According to PBEsol+D3, C6HBr2N3O6 [C2] (at 4.5 GPa) has a V/N of 11.4 Å³ per atom. When C6HBr2N3O6 (C2) at ambient pressure is measured, the volume is 14.61 Å³/atom (296 K, diffraction).

At the rVV10 level, RuN3O3Br [P63mc] (remark: doubtful) shows an effective mass of electrons of 7.13 m_0.